- monoclinic GaMoOI₄ (space group C2): rVV10 magnetic moment 0.14 μB per atom
- L12 TiCo3 (space group Pm-3m): DFT (PBEsol) (remark: doubtful: the run may have ended in a false, metastable or unconverged electronic or spin state) magnetic moment 0.60 μB per atom
- Ni3Co2Cu (space group P-3m1), on the lattice of Ti3Co2Cu: r2SCAN meta-GGA magnetic moment 1.04 μB per atom
- monoclinic VHfSe₂Te₂ (space group P2/m): LAK magnetic moment 0.21 μB per atom
- CrGa2S4 (space group P-3m1), +0.75% biaxial strain in the (0001) plane: r²SCAN+rVV10 magnetic moment 0.55 μB per atom
- Heusler Co2MnGa (space group Fm-3m), +1.6% uniaxial strain along [110], other dimensions held: r2SCAN meta-GGA magnetic moment 1.11 μB per atom; vs lab value: unstrained Co2MnGa (L21 full Heusler (Cu2MnAl type), Fm-3m): saturation moment per atom 1.012 μB (magnetometry)
- rhombohedral Co₃RuY₂ (space group R3̄m): vdW-DF magnetic moment 0.46 μB per atom
- rhombohedral NiPdF₆ (space group R3̄), shear strain of +2.25% between the [0001] and [112̄0] directions: HSE06 hybrid DFT magnetic moment 0.25 μB per atom; vs lab value: unstrained NiPdF6 (LiSbF6 type, R-3): saturation moment per atom 0.177 μB (4.2 K, magnetization vs 1/H)
- orthorhombic Cu₃BaO₄ (space group Cmmm), biaxially strained by +2% in the (010) plane: DFT (PBEsol) magnetic moment 0.06 μB per atom
- Cr2Ni5Pt (space group I4/mmm): v2-sregTM (remark: doubtful) magnetic moment 0.55 μB per atom
- cubic CuCo₇ (space group Fm3̄m): DFT (PBEsol) magnetic moment 1.40 μB per atom
- orthorhombic CuGeO₃: HSE06 hybrid DFT (remark: not the ground state) magnetic moment 0.20 μB per atom
- tetragonal Co₂YSi₂ (space group I4/mmm), using the YAu₂Si₂ cell parameters: optB88-vdW magnetic moment 0.24 μB per atom
- cubic Mn₃Si (space group Pm3̄n), using the Mo₃Si cell parameters: DFT-LDA magnetic moment 1.13 μB per atom
- tetragonal Al₃Fe₄ (space group I4/mmm), +4.5% strain along the [001] axis, no transverse cell relaxation: DFT (PBEsol) magnetic moment 1.10 μB per atom
- tetragonal ordered Fe₂Sb₀.₇₅As₀.₂₅ (space group I4mm): r²SCAN+rVV10 magnetic moment 1.81 μB per atom
- Co9Al2Ga (space group Immm): SOGGA magnetic moment 0.99 μB per atom
- cubic ZrMnF₆, biaxially strained by -1% in the (001) plane: HSE06 hybrid DFT magnetic moment 0.62 μB per atom
- L12 Pd₃Cr, shear strain of +4.5% between the [110] and [001] directions: DFT-LDA (remark: not the ground state) magnetic moment 0.61 μB per atom
- cubic Co₄AlNb (space group F4̄3m): TM magnetic moment 0.48 μB per atom
- tetragonal Al₃Cr (space group I4/mmm): DFT-LDA (remark: not the ground state) magnetic moment 0.25 μB per atom
- orthorhombic Zn₂Ni₂Co₃FeN₂ (space group Fmmm): DFT (PBEsol) magnetic moment 0.42 μB per atom
- trigonal Ta₄Ti₂CN₅ (space group P3m1): rev-vdW-DF2 magnetic moment 0.10 μB per atom
- hexagonal Ni₃ZrSi₂ (space group P6/mmm): LDA (VWN) magnetic moment 0.00 μB per atom